Computed values

chalcopyrite AlCuTe₂ by derived from G0W0 from HSE06 => G0W0 correction to the HSE06 band gap 0.19 eV
CdMgP₄Si₂ in No. 82 by derived from G0W0 from HSE06 => G0W0 correction to the HSE06 band gap 0.40 eV
SmRu2Si2 in I4/mmm, (001) surface by r²SCAN => WF 2.3 eV
B2 LuZn in No. 221 by r²SCAN => mean atomic volume 21 Å³ per atom [measured: volume = 21.27 Å³/atom (diffraction)]